Computed values

| crystal | symmetry | case | theory | remark | result | experiment |
|---|---|---|---|---|---|---|
| Li₂MnF₅ | P1̄, no. 2 | Cl incorporated on the F sublattice (next to 2 Li and 2 Mn), site fraction 1/20 | HSE06 | - | computed largest eigenvalue gap in the neighborhood of the Fermi level 3.710 eV; computed energy gap between occupied and unoccupied states 3.710 eV; net spin magnetization integrated over the cell 0.000 μB; largest on-site spin moment 3.427 μB | - |
| Sc₄Pd₂NiZn | R3̄m, no. 166 | - | r2SCAN | - | lattice parameter along the a axis 4.629 angstrom; unit-cell edge length c 22.63 angstrom | - |
| Nb2V3Al | P63/mmc | - | r2SCAN+rVV10 | - | density of states within about 0.4 eV of the Fermi energy 1.024 states/eV per atom | - |
| Cu₂SnS₃ | Cmc2₁, no. 36 | (110) surface, t_film = 11.4 Å | LDA | - | electron affinity (EA) 5.00 eV | - |
| LiAlSi₂O₆ | C222, no. 21 | - | r2SCAN+D3(BJ) | doubtful: it includes the strain energy of another functional's geometry | E_f -2.97 eV per atom | LiAlSi2O6 (spodumene, C2/c): formation enthalpy -3053.5 kJ/mol (298.15 K) |
| Hf2B3 | Cmcm | Ga substituting for B (site 3 of 3), 1 in 30 | PET-OMat-S (machine-learned potential) | - | substitution energy E_sub 1.99 eV | - |
| BiSb₇O₁₄ | P1, no. 1 | - | r2SCAN | - | E_f -1.48 eV per atom | - |
| Sn₄Ge₆S₂Te₇Se | Pm, no. 6 | - | MACE-MPA-0 (machine-learned potential) | - | E_mix (ref. Sn₂Ge₃SSe₄ and Sn₂Ge₃STe₄, both R3m) 5.788 meV per atom | - |
| Mg4NiCu2 | R-3m | (0001) surface, 21.0 Å film | OFR2 | - | density of states within about 0.2 eV of the Fermi energy 0.440 states/eV per atom | - |
| GaAl₄N₂P₃ | I4̄m2, no. 119 | - | HSE06 | - | computed largest eigenvalue gap in the neighborhood of the Fermi level 0.571 eV; computed energy gap between occupied and unoccupied states 0.571 eV | - |
| PdCu₃ | I4/mmm, no. 139 | (100) surface, t_film = 3.7 Å | PBEsol | doubtful: the k-mesh, or the interpolation on it, may be too coarse | density of states within about 0.2 eV of the Fermi energy 0.485 states/eV per atom | - |
| Nb₆Mo₅Pt | C2/m, no. 12 | neutral Mo antisite on the Nb site (next to 7 Mo, 6 Nb and 1 Pt), 24-atom simulation cell | HSE06 | - | density of states within about 0.4 eV of the Fermi energy 0.433 states/eV per atom | - |
| AuBiAs | P2₁3, no. 198 | neutral Au antisite on the Bi site, 24-atom simulation cell | OFR2 | - | density of states within about 0.4 eV of the Fermi energy 0.460 states/eV per atom | - |
| KNaSr2Br6 | R3 | - | LDA | - | directionally averaged hole effective mass (harmonic mean) 1.019 m₀ | - |
| Cd₈S₇Se | Pmm2, no. 25 | neutral missing S atom (site 2 of 5), 32-atom simulation cell | r2SCAN | - | average outward relaxation of the first-neighbor shell around the defect -0.382 angstrom; maximum host-atom displacement 0.388 angstrom | - |
| 1T-VS2 | P-3m1 | F substituting for S, 25% F | LDA | - | density of states within about 0.4 eV of the Fermi energy 0.702 states/eV per atom; net spin magnetization integrated over the cell 0.001 μB; largest on-site spin moment 0.001 μB; spin polarization P close to the Fermi level 46.84 % | - |
| Ta₅Nb₃ | P4/mmm, no. 123 | - | PBEsol | - | density of states within about 0.2 eV of the Fermi energy 1.437 states/eV per atom; shear modulus (VRH average) 60.68 GPa; E_VRH 165.2 GPa; elastic stiffness constant C11 285.0 GPa; elastic stiffness constant C12 151.0 GPa; elastic stiffness constant C13 156.2 GPa | - |
| Hf3Pt2PdZnIn2 | Cm | neutral Pd-on-Hf antisite (6-fold site), 27-atom cell | HSE06 | doubtful: a label or description may not fit the structure that was computed | density of states within about 0.4 eV of the Fermi energy 0.394 states/eV per atom | - |
| Ba₂ScO₄ | I4/mmm, no. 139 | (100) surface, t_film = 8.3 Å | MACE-MPA-0 (machine-learned potential) | - | E_surf 0.64 J/m^2 | - |
| Al₇P₂As₅ | Cm, no. 8 | neutral missing As atom (site 3 of 5), 42-atom simulation cell | r2SCAN | - | average outward relaxation of the first-neighbor shell around the defect -0.244 angstrom; maximum host-atom displacement 0.453 angstrom | - |
| B11 TiAu | - | Ca incorporated on the Ti sublattice, site fraction 1/16 | HSE06 | - | substitution energy E_sub 2.09 eV | - |
| D019 MoCo3 | P63/mmc | Sb substituting for Co, 1 in 18 | PBEsol | - | density of states within about 0.4 eV of the Fermi energy 1.042 states/eV per atom; net spin magnetization integrated over the cell 0.001 μB; largest on-site spin moment 0.000 μB | - |
| SrAu2Zn2 | Cmme | Ag substituting for Zn (4-fold site), 1 in 12 | SG4 | - | substitution energy E_sub 0.38 eV | - |
| DyAgCu4 | F-43m | Fe substituting for Cu, 1 in 16 | PBEsol | doubtful | density of states within about 0.4 eV of the Fermi energy 1.265 states/eV per atom; net spin magnetization integrated over the cell 21.42 μB | - |
| U₂Pd₂Sn | P4/mbm, no. 127 | (100) surface, t_film = 7.4 Å | PBEsol | - | work function Φ 3.32 eV | - |
| Hg₃ZnS₄ | P4̄3m, no. 215 | neutral missing S atom, 32-atom simulation cell | HISS | - | computed largest eigenvalue gap in the neighborhood of the Fermi level 2.241 eV; computed energy gap between occupied and unoccupied states 2.241 eV | - |
| InGa₃Al₂P₆ | Pmm2, no. 25 | neutral missing P atom (site 6 of 6), 24-atom cell, chemical potentials of the pure elements | PBEsol | - | formation enthalpy 3.35 eV | - |
| Cd4HgSeTe4 | I-4 | - | WC | doubtful: it includes the strain energy of another functional's geometry | E_f -0.36 eV per atom | - |
| CaAgZnSi₂ | I4̄m2, no. 119 | neutral missing Ag atom, 25-atom cell, chemical potentials of the pure elements | r2SCAN-L | doubtful: it includes the strain energy of another functional's geometry | formation enthalpy 0.62 eV | - |
| KLuW2O8 | C2/c | neutral Lu interstitial, 48-atom cell | HSE06 | - | computed largest eigenvalue gap in the neighborhood of the Fermi level 3.688 eV; computed energy gap between occupied and unoccupied states 0.000 eV | - |
| SrNbNO2 | I4cm | (100) surface, 11.1 Å film | HLE17 | - | computed smallest direct gap 2.129 eV | bulk SrNbNO2 (alloy, I4/mcm): band gap 1.9 eV (optical absorption edge) |
| Pt2CuZn | P4/mmm | Li substituting for Cu, 1 in 8 | PBEsol | - | density of states within about 0.4 eV of the Fermi energy 0.533 states/eV per atom | - |